Compound, Symmetry, Theory, Volume per atom [Å³/atom], lab value
Cd2 Mg1 O3, Cmc21, r2SCAN, 14.5, -
CaMg2N2, P-3m1, r2SCAN, 13.0, -
wurtzite aluminium nitride, P63mc, HSE06, 10.4, volume = 10.43 Å³/atom (diffraction)
Os1 Sb1 Se1, P21/c, r2SCAN+rVV10, 20.2, -
BiCuF8, P-1, HSE06+D3, 13.9, -
N2 Nb1 Sc1, R-3m, PBEsol, 10.7, -
C3 Cs5 In1 N6, P1, r2SCAN, 25.4, -
Ge1 Hf1 Ni1, F-43m, r2SCAN+rVV10, 16.2, -